ZrGaSe (P4/nmm) was studied in HSE06, where its density of states within about 0.2 eV of the Fermi level equals 0.365 states/eV per atom.
Within MS1, AlB2-type ZrB2 (P6/mmm) (-1% biaxial strain in the (10-10) plane) is found to have a density of states within about 0.2 eV of the Fermi level of 0.100 states/eV per atom, an energy relative to the unstrained cell of 4.127 meV/atom and a mean in-plane stress, positive in tension of -6.294 GPa.
TaNi6Sn (P4/mmm) was studied in WC, where its density of states within about 0.2 eV of the Fermi level equals 0.563 states/eV per atom.
Within rMS-RPBEl, V3Hg (Pm-3n) is found to have a density of states within about 0.2 eV of the Fermi level of 1.020 states/eV per atom, a spin polarisation near the Fermi level of -10.32 % and a largest spin moment on one atom of 0.634 μB.
Within optB88-vdW, ZrVCSi (P-3m1) is found to have a density of states within about 0.2 eV of the Fermi level of 0.443 states/eV per atom.
Pb2Hg2SeTe3 (R-3m) was studied in MS1 (remark: doubtful), where its density of states within about 0.2 eV of the Fermi level equals 0.257 states/eV per atom.
In4GaPSb4 (R3m) was studied in PBEsol, where its density of states within about 0.2 eV of the Fermi level equals 0.049 states/eV per atom, its shear modulus (Hill average) equals 22.89 GPa, its Young's modulus (Hill average) equals 59.13 GPa, its elastic constant C11 equals 80.29 GPa, its elastic constant C12 equals 32.29 GPa and its elastic constant C13 equals 27.39 GPa.
Within LDA, Ba2AuIn3 (Cm) (+3% biaxial strain in the (001) plane) is found to have a density of states within about 0.2 eV of the Fermi level of 0.711 states/eV per atom.
W6SiAs (Pm-3) was studied in BLYP, where its density of states within about 0.2 eV of the Fermi level equals 0.580 states/eV per atom.
Within LDA, Cd2GeSiBi4 (I-4) is found to have a density of states within about 0.2 eV of the Fermi level of 0.107 states/eV per atom.
Within PBEsol, Au5Ni (P4/mmm) (using the Pt5Ni cell parameters) is found to have a density of states within about 0.2 eV of the Fermi level of 0.425 states/eV per atom.
FeNiP (P-62m) (under +3.6% shear between [11-20] and [0001]) was studied in r2SCAN+rVV10, where its density of states within about 0.2 eV of the Fermi level equals 0.620 states/eV per atom, its spin polarisation near the Fermi level equals -36.40 %, its largest spin moment on one atom equals 2.323 μB, its energy relative to the unstrained cell equals 4.039 meV/atom and its shear stress equals 3.319 GPa.
MgCd3Te4 (C2/m) was studied in optB88-vdW, where its density of states within about 0.2 eV of the Fermi level equals 0.268 states/eV per atom.
MnSb2 (manganese diantimonide) (I4/mcm) was studied in HSEsol, where its density of states within about 0.2 eV of the Fermi level equals 0.362 states/eV per atom and its largest spin moment on one atom equals 4.238 μB. When MnSb2 (Pnnm) is measured, the ordered moment is 2.7 μB (for Mn, 4 K, powder neutron diffraction).
beta-niobium subnitride was studied in LDA, where its density of states within about 0.2 eV of the Fermi level equals 0.391 states/eV per atom.
Within PBEsol, YRhPt (Imma) is found to have a density of states within about 0.2 eV of the Fermi level of 0.804 states/eV per atom, a shear modulus (Hill average) of 76.64 GPa, a Young's modulus (Hill average) of 201.2 GPa, a Drude plasma energy (mean over directions) of 4.060 eV, a resistivity times mean free path, ρλ (mean over directions) of 12.48 10⁻¹⁶ Ω m² and a Poisson's ratio (Hill average) of 0.313.
Within r2SCAN, MoCu (Amm2) (using the MoAg cell parameters) is found to have a density of states within about 0.2 eV of the Fermi level of 0.692 states/eV per atom.
HfZr3In2 (P-3m1) was studied in optB88-vdW, where its density of states within about 0.2 eV of the Fermi level equals 1.097 states/eV per atom.
LaYGa2 (Amm2) was studied in PBEsol+SOC, where its density of states within about 0.2 eV of the Fermi level equals 0.804 states/eV per atom and its mean Fermi velocity equals 2.355 10⁵ m/s.
α-elemental tin ((001)-plane biaxial strain: +1.5%) was studied in r2SCAN+D3(BJ), where its density of states within about 0.2 eV of the Fermi level equals 0.033 states/eV per atom, its energy relative to the unstrained cell equals 3.168 meV/atom and its mean in-plane stress, positive in tension equals 0.996 GPa.
Within PBEsol, In3BN2As2 (Cm) is found to have a density of states within about 0.2 eV of the Fermi level of 0.139 states/eV per atom, a shear modulus (Hill average) of 35.59 GPa, a Young's modulus (Hill average) of 94.39 GPa, a Poisson's ratio (Hill average) of 0.326, a longitudinal speed of sound in a polycrystal of 4.720 km/s and a transverse speed of sound in a polycrystal of 2.398 km/s.
Within LDA, α-titanium (under +5.4% shear between [0001] and [11-20]) is found to have a density of states within about 0.2 eV of the Fermi level of 1.264 states/eV per atom, a mean Fermi velocity of 2.464 10⁵ m/s, an energy relative to the unstrained cell of 5.465 meV/atom and a shear stress of 1.775 GPa.
Within r2SCAN+SOC, MgTaCo2 (P4/mmm) ((001)-plane biaxial strain: -0.8%) is found to have a density of states within about 0.2 eV of the Fermi level of 0.473 states/eV per atom, a largest spin moment on one atom of 0.985 μB and a largest orbital moment on one atom, in size of 0.034 μB.
Within r2SCAN+SOC, Mo3P (Pm-3n) (remark: doubtful) is found to have a density of states within about 0.2 eV of the Fermi level of 0.511 states/eV per atom.